| formula | space group | system | method | ionization energy [eV] | measured |
|---|---|---|---|---|---|
| (201̄)-oriented ordered CuGaTe₀.₅S₁.₅ surface | C2, monoclinic | outermost layer S, subsurface Ga, from the bulk band edges | HSE06 | 5.80 | - |
| (010)-oriented SnIrS surface | P2₁/c, monoclinic | outermost layer Sn, subsurface S, from the bulk band edges | r²SCAN | 4.90 | - |
| (011̄2)-oriented KTe₃O₆F surface | R3̄, rhombohedral | outermost layer Te, subsurface O, from the bulk band edges | r²SCAN | 6.69 | - |
| (101̄7)-oriented LaAgTeS surface | R3̄m, rhombohedral | outermost layer S, subsurface Te, from the bulk band edges | r2SCAN+rVV10 | 5.41 | - |
| Cs2AgBiBr6 | Fm-3m | (110) surface, ending in half a plane of Br over Cs2AgBiBr2, from the bulk band edges | HSE06 | 6.19 | Cs2AgBiBr6 (cubic double perovskite, Fm-3m): ionisation energy 5.75 eV (film, UPS) |
| (110)-oriented FeIn(AsO₄)₂ surface | I4̄m2, tetragonal | outermost layer 2 O, subsurface InAs, from the bulk band edges | HSE06 | 9.19 | - |
| (010)-oriented CsN₃O₄ surface | Pca2₁, orthorhombic | outermost layer O, subsurface N, from the bulk band edges | r²SCAN | 7.01 | - |
| (201̄)-oriented Sn₂O₃ surface | C2/m, monoclinic | outermost layer Sn, subsurface O, from the bulk band edges | HSE06 | 5.49 | - |
| (010)-oriented SnP₂O₃Cl₈ surface | P1̄, triclinic | outermost layer Cl, subsurface Cl, Cl and Cl, from the bulk band edges | r2SCAN+rVV10 | 7.66 | - |
| (110)-oriented La₃InTe₆ surface | Cmc2₁, orthorhombic | outermost layer Te, subsurface La, Te, Te, La, Te, In and LaTe, from the bulk band edges | r2SCAN+rVV10 | 5.21 | - |
| (100)-oriented baddeleyite-type TiO₂ surface | - | outermost layer O, subsurface Ti, from the bulk band edges | HSE06 | 8.75 | TiO2 (anatase, I41/amd): ionisation energy 7.3 eV (valence band maximum relative to vacuum) |
| (0001)-oriented WSeS surface | P3̄m1, trigonal | outermost layer S, subsurface W, from the bulk band edges | r2SCAN+rVV10 | 5.40 | - |
| (101)-oriented Sn₂Se₃ surface | Pnma, orthorhombic | outermost layer Sn, subsurface half a layer of Se and Se, from the bulk band edges | r2SCAN+rVV10 | 4.79 | - |
| (010)-oriented Rb₂Ag(SCN)₃ surface | P2₁/c, monoclinic | outermost layer Rb, subsurface N, from the bulk band edges | r²SCAN | 4.75 | - |
| C8H16Mn3N6O16 | P-1 | (011) surface, ending in H over H, OH, OH, OH, ONH, CO and C3H, from the bulk band edges | HSE06 | 5.93 | - |
| (011)-oriented ZnWO₄ surface | P2/c, monoclinic | outermost layer O, subsurface Zn, from the bulk band edges | HSE06 | 7.79 | - |
| (101̄0)-oriented ZnO surface | P6₃mc, hexagonal | outermost layer Zn₃O₃, subsurface Zn₃O₃, from the bulk band edges | r²SCAN | 6.15 | ZnO (zincite, P63mc): ionisation energy 7.8 eV (film, nanostructure, nanocrystalline coating, surface not cleaned in vacuum, XPS valence band edge) |
| (112̄)-oriented KHC₂O₄ surface | P2₁/c, monoclinic | outermost layer O, subsurface K, from the bulk band edges | HSE06 | 7.23 | - |
| (111̄)-oriented C₁₄H₈AgN₅ surface | C2/c, monoclinic | outermost layer 2 H, subsurface 2 C, from the bulk band edges | HSE06 | 5.67 | - |
| ZrSeS2 | P21/m | (102) surface, ending in half a plane of S over Se, half a plane of S and Zr, from the bulk band edges | r2SCAN+rVV10 | 5.56 | - |
| (101)-oriented ordered In₀.₅Ga₀.₅Sb surface | I4̄2d, tetragonal | outermost layer half a layer of Sb, subsurface Ga, from the bulk band edges | HSE06 | 4.72 | - |
| (112)-oriented BaLa₂ZnO₅ surface | I4/mcm, tetragonal | outermost layer half a layer of Zn₂O₂, subsurface O, from the bulk band edges | r²SCAN | 4.85 | - |
| (111̄)-oriented C₂H₄O₆P₂Sn₂ surface | P2₁/c, monoclinic | outermost layer Sn (out of SnC), subsurface O, O, half a layer of O, P, HO, Sn, H, H₂PO₂, C (out of SnC) and C, from the bulk band edges | HSE06 | 6.83 | - |
| (011)-oriented C₁₂H₁₆CuN₄O₄ surface | P2₁/c, monoclinic | outermost layer H, subsurface 4 H (out of CH₄), C (out of CH₄) and C₂H, from the bulk band edges | HSE06 | 5.45 | - |